Simulation summary

trigonal Nb2C (niobium subcarbide) [P-3m1] by PET-OMat-S (machine-learned potential) -> atomic volume 14 Å^3/atom
hexagonal Y2Co3Ge [P63/mmc], neutral cobalt-on-germanium antisite, 36 atoms/cell by r2SCAN -> average DOS within approximately ±0.4 eV of the Fermi level 0.714 states/eV per atom, spin polarisation in the vicinity of the Fermi level -35.03 %, total magnetic moment per cell 22.42 μ_B, maximum spin magnetic moment on a single atom 1.750 μ_B
(100)-oriented tetragonal Ag2HgGeSe4 surface [I-42m], 5.9 Å thin film by optPBE-vdW -> ionisation energy 5.8 eV
monoclinic MgBiS2Br [C2/m] by rMS-RPBEl -> CBM effective mass 0.43 m_0
CdZn3O4 [P-43m] by revM06 -> calculated maximum gap around the Fermi energy 3.719 eV, calculated energy gap between occupied and unoccupied states 3.719 eV; vs experimental value: CdZn3O4 (alloy, P63mc): band gap = 2.46 eV (film, near-band-edge luminescence)
MgRuIrGe [F-43m], Li substituting for Mg, 1 in 8 by MACE-MPA-0 (machine-learned potential) -> ΔE_sub 0.1 eV
(0001)-oriented rhombohedral InCrO3 surface [R-3], 9.4 Å thin film by PBEsol -> maximum spin magnetic moment on a single atom 2.459 μ_B
2H-zinc(II) selenide by DD-PBE0 -> calculated maximum gap around the Fermi energy 2.429 eV, calculated energy gap between occupied and unoccupied states 2.429 eV; vs experimental value: band gap = 2.8 eV (wurtzite)
(11-20)-oriented trigonal Nb3VN4 surface [P3m1], 6.2 Å thin film by r2SCAN -> E_vac − E_CBM 3.9 eV
SnSiGe2 [P-3m1], (10-10) surface, 3.6 Å film, hydrogen-capped by r2SCAN+SOC -> ionisation energy 4.9 eV
tetragonal Y4RuPt3 [P4/mmm], neutral ruthenium-on-yttrium antisite (14-fold site), 32 atoms/cell by PBEsol -> average DOS within approximately ±0.4 eV of the Fermi level 0.647 states/eV per atom
monoclinic Mn2Fe4PdPtCo4 [C2/m] by r2SCAN -> atomic volume 13 Å^3/atom
monoclinic YSc3Al2N6 [C2/m], neutral nitrogen-site vacancy (next to 3 Al, 2 Sc and 1 Y), 36-atom supercell, elemental reference states by SCAN+rVV10 (remark: doubtful: it includes the strain energy of another functional's geometry) -> formation energy E_f 4.0 eV
MgAg2Cu [Fmmm] by MS0 -> average DOS within approximately ±0.4 eV of the Fermi level 0.283 states/eV per atom
Nb3Te [Pm-3n] by HSE06 -> formation enthalpy -0.3 eV per atom
tetragonal MnCoNi2 [P4/mmm] by PBEsol+DMFT -> largest persistent d-electron local moment in the paramagnet 3.383 μ_B, maximum equal-time d-shell moment 3.580 μ_B